As measured, GeO2 (rutile, P42/mnm) has an optical gap of 5.35 eV (direct-allowed transition). We ran HSEsol on cristobalite-type germanium dioxide (space group No. 92) and found that its computed VBM–CBM gap is 5.26 eV.
In experiments on LaNbO4 (monoclinic fergusonite, C2/c), the band gap is 4.35 eV (powder, UV-vis diffuse reflectance). We ran GW (G0W0 from PBE) on tetragonal LaNbO₄ (lanthanum niobate) (space group No. 115) and found that its computed VBM–CBM gap is 2.30 eV.
In the lab, Ni3Mn (Pm-3m) shows a band gap of 0 eV (ordered fcc, metallic, no gap). We ran PBE+D2 on Cu3Au-type Ni₃Mn and found that its computed VBM–CBM gap is 0.00 eV.
In the lab, MoN (P63mc) at ambient pressure shows a band gap of 0 eV (a metal, no gap). When NiAs-type molybdenum mononitride (at 5 gigapascals) is calculated with optB86b-vdW, the computed VBM–CBM gap is 0.00 eV.
When tetragonal Pb₂HfTiO₆ (space group No. 123) is calculated with PBE0, the computed VBM–CBM gap is 4.36 eV.
When rhombohedral Zn₃InAlO₆ (space group No. 160) (at 6 gigapascals) is calculated with mBJ, the computed VBM–CBM gap is 0.93 eV.
When trigonal CdZnO₂ (space group No. 156) (using the MgZnO₂ cell parameters) is calculated with DFT (r2SCAN), the computed VBM–CBM gap is 0.00 eV.
We ran HSE06@PBE on Ga5Al3Se6S2 (space group P3m1) (+2% biaxial strain in the (0001) plane) and found that its computed VBM–CBM gap is 1.32 eV.
When orthorhombic Ti₂SiGe (space group No. 47) is calculated with PBE+SOC, the computed VBM–CBM gap is 0.00 eV.
When rhombohedral Li₂TaNbO₆ (space group No. 146) (at 2 gigapascals) is calculated with PBEsol0, the computed VBM–CBM gap is 5.77 eV.
We ran DFT (PBEsol) on PdPt2NiSi4 (space group Pm) (at 2 GPa) and found that its computed VBM–CBM gap is 0.00 eV.
When monoclinic Ge₂SiN₄ (space group No. 9) (+3% isotropic strain within the (100) plane) is calculated with HSE06@PBE, the computed VBM–CBM gap is 3.54 eV.
When unstrained MgTe (β, wurtzite, P63mc) is measured, the band gap is 3.49 eV (direct). We ran GW (G0W0 from PBEsol) on wurtzite magnesium telluride (-1.5% isotropic strain within the (101̄0) plane) and found that its computed VBM–CBM gap is 3.50 eV.
When rhombohedral MgBi₂TiO₆ (space group No. 146) (+1.6% isotropic strain within the (0001) plane) is calculated with HSEsol (remark: doubtful: the step to a band edge, which was taken from another method's bands, may not hold here), the computed VBM–CBM gap is 3.75 eV.
We ran DFT (r2SCAN) on monoclinic FeMoPPb (space group No. 6) and found that its computed VBM–CBM gap is 0.00 eV.
When HfCl4 (space group P2/c) (+1% uniaxial strain along [100]) is calculated with DFT (LDA), the computed VBM–CBM gap is 3.44 eV.
When monoclinic MgCdZn₄O₆ (space group No. 8) is calculated with HSE06@PBE, the computed VBM–CBM gap is 2.34 eV.
We ran PBE+D3(BJ) on hexagonal TaW₃S₆Te₂ (space group No. 187) ((0001) plane strained biaxially by +3%, remaining dimensions unchanged) and found that its computed VBM–CBM gap is 0.00 eV.
When trigonal TiSn₂S₃Se₃ (space group No. 156) (+1.6% isotropic strain within the (0001) plane) is calculated with optB86b-vdW, the computed VBM–CBM gap is 0.20 eV.
When orthorhombic GeF₂ (germanium difluoride) (space group No. 19) (uniaxial strain ∥ [001]: +4.5%) is calculated with HSE06@PBE, the computed VBM–CBM gap is 5.17 eV.
When tetragonal SnCdSe₂ (space group No. 123) (uniaxial strain ∥ [001]: +2.4%) is calculated with MS2, the computed VBM–CBM gap is 0.00 eV.
We ran DFT (r2SCAN) on rhombohedral Ge₅Se₂Te₃ (space group No. 166) (at 2 gigapascals) (remark: doubtful: the gap is so narrow that the bands may be crossed or inverted) and found that its computed VBM–CBM gap is 0.07 eV.
We ran PBE+D3(BJ) on tetragonal CdSnO₂ (space group No. 99) and found that its computed VBM–CBM gap is 0.52 eV.
We ran HSEsol on Sr2CaO3 (space group P-3m1) and found that its computed VBM–CBM gap is 4.77 eV.
When Sn4Pb4C5Ge3 (space group P3m1) is calculated with optB88-vdW, the computed VBM–CBM gap is 0.00 eV.
When Li2RhScO4 (space group P-3m1) (on the lattice of Li2RhAlO4) is calculated with GW (G0W0 from PBE), the computed VBM–CBM gap is 2.55 eV.
When trigonal Cd₃Zn₃S₅Se (space group No. 156) is calculated with DFT (r2SCAN), the computed VBM–CBM gap is 1.77 eV.
Experiment gives BaTiO3 (Pm-3m) a band gap of 3.41 eV (thermal gap from high-temperature equilibrium conductivity (above 600 C), conductivity minimum vs PO2). We ran GW (G0W0 from PBE) on cubic barium titanate (space group No. 221) and found that its computed VBM–CBM gap is 3.10 eV.
Measurements on MoSSe (P3m1) find an optical gap of 1.68 eV (film, 1 layer, photoluminescence). When MoSSe (space group P-6m2) (+4.5% shear strain between [11-20] and [1-100]) is calculated with PBE+rVV10L, the computed VBM–CBM gap is 0.72 eV.
When Ge4N4OS (space group Cm) (+2% uniaxial strain along [010]) is calculated with DFT (r2SCAN), the computed VBM–CBM gap is 3.10 eV.
Experimentally, unstrained Sb2SeTe2 (alloy, R-3m) has a band gap of 0.42 eV (98 K, FTIR). When rhombohedral Sb₂SeTe₂ (space group No. 160) (uniaxial strain ∥ [11̄00]: +0.5%) is calculated with hybrid DFT (HSE06), the computed VBM–CBM gap is 0.29 eV.
Experimentally, unstrained CrTaO4 (alloy, P42/mnm) has a band gap of 2.82 eV (UV-vis diffuse reflectance). When CrTaO4 (space group I41md) (+0.8% biaxial strain in the (110) plane) is calculated with DFT (PBEsol), the computed VBM–CBM gap is 0.92 eV.